First-principles data

[PBE] InAl2P3 (P3m1), at 2 GPa: cell length a = 3.961 angstrom, c-axis length = 9.726 angstrom, volumetric mass density = 3.289 g/cc, mean nearest-neighbour (NN) spacing = 2.388 angstrom, min. Al–1NN distance = 2.348 angstrom, longest Al bond length in the first coordination shell = 2.403 angstrom
[PET-OMAD-S (machine-learned potential)] monoclinic AlBN2 (C2/m) (remark: doubtful: it includes the strain energy of another functional's geometry): formation energy per atom = -0.87 eV/atom
[PBEsol] monoclinic Co3Cu3V2 (C2/m), -4.5% uniaxial strain along [001] (remark: doubtful): strain averaged over the two transverse directions = 1.841 %
[Tersoff (force field)] hexagonal-diamond Ge, at 4.5 GPa: volume per atom = 21.5 A^3/atom; vs experiment: Ge (Fd-3m) at ambient pressure: volume 22.63 Å³/atom (diffraction)
[PBE] tetragonal O6Pb2TiZr (P4/mmm), at 5 GPa, started as P4/mmm: volume per atom = 13.2 A^3/atom
[PBEsol] orthorhombic AgAlCu (Imm2), +3% uniaxial strain along [001]: density of states within about 0.2 eV of the Fermi energy = 0.244 states/eV per atom, average Fermi velocity = 10.91 10⁵ m/s
[PBE0] trigonal Ge2SbScTe5 (P3m1): calculated VBM–CBM gap = 1.26 eV
[PBEsol] TiSiO4 (P2), -0.5% biaxial strain in the (001) plane: longest O bond length in the first coordination shell = 1.813 angstrom
[PBEsol] PbC3 (P-4m2): density of states within about 0.2 eV of the Fermi energy = 0.367 states/eV per atom, average Fermi velocity = 6.651 10⁵ m/s
[PBEsol] MoSe6W2, atomically thin sheet, on the lattice of W2MoS6: mean nearest-neighbour (NN) spacing = 2.501 angstrom, separation of the outermost nuclei along the surface normal = 3.452 angstrom, Se-site bond length averaged over the 3 nearest neighbours = 2.502 angstrom
[r2SCAN+rVV10] trigonal PtS4Sn (P-3m1) (remark: without LO-TO splitting): highest Γ-point phonon frequency = 364 cm^-1
[PET-OMat-S (machine-learned potential)] rock-salt TiN (Fm-3m), +1.5% biaxial strain in the (001) plane: volume per atom = 9.8 A^3/atom; vs experiment: unstrained TiN (Fm-3m): volume 9.51 Å³/atom (diffraction)